First-principles data

Compound, Space group, System, Method, Remark, Result, observed
PS, C2/c, -, DFT (LDA), -, mean atomic volume 20.6 A^3/atom, volume = 23.57 Å³/atom (diffraction)
thallium scandium fluoride TlScF₆, R3̄, "+3.6% strain along [0001], no Poisson relaxation", DFT-r2SCAN, without LO-TO splitting, highest-frequency Γ mode without LO–TO splitting 577 cm-1, -
intermetallic Mg₅PdAl, P4/mmm, -, r2SCAN-L, -, mean atomic volume 20.1 A^3/atom, -
MgCd3Se2Te2, Amm2, -, DFT-r2SCAN, -, average electron effective mass 0.12 m_e, -
MgTaIr2, Fm-3m, -, SG4, without LO-TO splitting, highest-frequency Γ mode without LO–TO splitting 328 cm-1, -
CrSi2, P4/mmm, -, DFT-PBEsol, not the ground state, bulk modulus B 159 GPa, CrSi2 (P6222): bulk modulus = 172 GPa (single crystal)
Hf₂TiSe₄Te₂, P3m1, -, rVV10, -, mean atomic volume 26.6 A^3/atom, -
CdZn3S3Te, P3m1, -, DFT-PBEsol, -, mean atomic volume 22.7 A^3/atom, -
iron fluoride FeF₄, Cmmm, uniaxial strain ε = +0.75% along [100], MS0, not the ground state, magnetic moment per atom 0.00 μB per atom, -
beryllium mercury sulfide BeHg₃S₄, P4̄3m, -, PET-OMAD-S (machine-learned potential), -, polycrystalline shear wave velocity 1.762 km s⁻¹; Debye temperature (elastic) 210.9 K, -
intermetallic IrCu₂, P6̄2m, -, DFT-PBEsol, -, minimum optical phonon frequency ω_min at the Γ point (imaginary modes negative) -30.08 cm-1, -
PdSe2Br2Cl4, P-1, at 2 GPa, rVV10, -, "theoretical direct gap Eg,dir 1.342 eV", -
intermetallic V₄Nb, R3̄m, 12 GPa, DFT-HSE06, -, mean atomic volume 13.3 A^3/atom, -
intermetallic Au₂Na₅Ag, P4̄m2, -, DFT-PBEsol, -, bulk modulus B 29 GPa, -
TaSiP, P4/nmm, -, DFT-r2SCAN, -, mean atomic volume 15.1 A^3/atom, -
InGa₂AlSb₂As₂, Amm2, -, PBEsol+D3(BJ), -, mean atomic volume 26.2 A^3/atom, -